Ge2Sb2Te5(110) (P-1, No. 2), 10.1-Å-thick slab by HSE (remark: doubtful: the step to a band edge, which was taken from another method's bands, may not hold here) -> calculated minimum direct band gap 0.571 eV [observed: bulk Ge2Sb2Te5 (hexagonal, P-3m1): optical gap 0.5 eV]
Zn5S4Se(11-20) (R3m, No. 160), 5.7-Å-thick slab by GGA-PBEsol -> calculated minimum direct band gap 2.511 eV
BiSbSe3 (R3m, No. 160), ultrathin sheet, 3 monolayers by HSEsol -> calculated minimum direct band gap 0.655 eV
PbS, (110) thin film, thickness ≈ 8 Å, Ge substituted for the outermost Pb by DFT-LDA -> calculated minimum direct band gap 0.833 eV
As2SSe2 (Cm, No. 8), ultrathin sheet, 2 monolayers by r2SCAN+D3(BJ) -> calculated minimum direct band gap 1.110 eV
InGaAlSb3 (Imm2), (100) surface, 11.1 Å film by HSE06@PBE -> calculated minimum direct band gap 1.134 eV
ScAlN2(11-20) (P3m1, No. 156), 10.0-Å-thick slab by WC -> calculated minimum direct band gap 2.287 eV
SrF2, (111) thin film, thickness ≈ 10 Å, Cl substituted for the outermost F by GGA-PBE -> calculated minimum direct band gap 5.367 eV
As2S3 (P-1, No. 2), ultrathin sheet, 1 layer thick by HSE06@PBE -> calculated minimum direct band gap 3.160 eV [observed: bulk As2S3 (phase not stated): smallest direct gap 2.8 eV (single crystal, absorption)]
Sc3AlN4(010) (C2/m, No. 12), 4.6-Å-thick slab by r²SCAN -> calculated minimum direct band gap 0.659 eV
TlGeF3 (P21/m, No. 11), ultrathin sheet, 2 monolayers by HSE06@PBE -> calculated minimum direct band gap 4.473 eV
SnBiSbTe4 (R3m, No. 160), ultrathin sheet, 2 monolayers by rev-vdW-DF2 -> calculated minimum direct band gap 0.437 eV
3R-MoSSe, ultrathin sheet, 1 layer thick by GGA-PBE -> calculated minimum direct band gap 1.695 eV
Mg2Si, (111) film, about 15 Å thick, with Be for the outermost Mg by AM05 -> calculated minimum direct band gap 0.875 eV
GaAl4As5(100) (I-4, No. 82), 18.0-Å-thick slab by GGA-PBE -> calculated minimum direct band gap 0.717 eV
wurtzite InAs(10-10), 14.9-Å-thick slab by HSE -> calculated minimum direct band gap 1.048 eV [observed: InAs (wurtzite, P63mc): band gap 0.48 eV (nanostructure, 10 K, polarized photocurrent spectroscopy)]
Si2CO2 (I-4m2, No. 119), ultrathin sheet, 2 monolayers by PBE+D3(BJ) -> calculated minimum direct band gap 2.738 eV
zincblende CuCl by PBE+D3 -> calculated minimum direct band gap 0.633 eV [observed: band gap 3.4 eV (0 K)]
Ga2Te5 (I4/m), (100) surface, 7.9 Å film by GGA-PBE -> calculated minimum direct band gap 1.173 eV [observed: Ga2Te5 (I4/m): smallest direct gap 1.36 eV (film, optical absorption corrected for scattering)]
tetradymite-type Bi2Se2Te, ultrathin sheet, 2 monolayers by HSE06@PBE -> calculated minimum direct band gap 1.299 eV [observed: bulk Bi2Se2Te (alloy, R-3m): band gap 0.25 eV (ARPES at 10-80 K)]
Li2HCl(10-10) (R-3m, No. 166), 3.8-Å-thick slab by HSE06@PBE -> calculated minimum direct band gap 4.697 eV
B2 KCl (Pm-3m), (110) surface, 10.8 Å film by HSE06@PBE -> calculated minimum direct band gap 5.450 eV [observed: bulk KCl (rock-salt, Fm-3m): band gap 8.5 eV (approximate)]
TiO2 (Pnma), (001) surface, 9.1 Å film by HSE -> calculated minimum direct band gap 4.092 eV [observed: bulk TiO2 (anatase, I41/amd): smallest direct gap 3.5 eV]
zinc-blende AlP (F-43m), (110) surface, 17.4 Å film by HSE -> calculated minimum direct band gap 2.299 eV [observed: bulk AlP (F-43m): smallest direct gap 3.62 eV]